## Au$_2$CuInSb (P3m1, No. 156)
PET-OMAD-S (machine-learned potential) results
bulk elastic modulus: 92 GPa

## ScPb2TaO6 (Amm2)
SevenNet-l3i5 (machine-learned potential) results
bulk elastic modulus: 100 GPa

## Zn$_3$STe$_2$ (P3m1, No. 156)
Stillinger-Weber (force field) results
bulk elastic modulus: 83 GPa

## lonsdaleite germanium
Tersoff (force field) results
bulk elastic modulus: 76 GPa
measured: Ge (diamond, Fd-3m): bulk modulus 77.2 GPa (298 K)

## Ba$_3$ZrSn$_2$O$_9$ (P$\bar{3}$m1, No. 164)
GGA-PBE results
bulk elastic modulus: 140 GPa

## rock-salt SnSe (Fm-3m)
PET-MAD-S 1.6 (machine-learned potential) results
bulk elastic modulus: 50 GPa
measured: SnSe (alpha-SnSe, GeS type, orthorhombic Pnma): bulk modulus 31.1 GPa (synchrotron powder XRD in DAC)

## NaLiCu$_2$Se$_2$ (P4mm, No. 99)
PET-OMat-S (machine-learned potential) results
bulk elastic modulus: 31 GPa

## KBiF4 (Cmmm)
SevenNet-l3i5 (machine-learned potential) results
bulk elastic modulus: 27 GPa

## LiScBi$_2$O$_7$ (C2, No. 5)
SevenNet-0 (machine-learned potential) results
bulk elastic modulus: 74 GPa

## InGa$_3$S$_4$ (P3m1, No. 156)
PET-OMat-S+D3(BJ) (machine-learned potential) results
bulk elastic modulus: 33 GPa

## In7N2P3As2 (Imm2)
PET-OMat-S (machine-learned potential) results
bulk elastic modulus: 65 GPa

## PtNi3 (Pm-3m), on the lattice of MnNi3
MACE-MPA-0 (machine-learned potential) results
bulk elastic modulus: 316 GPa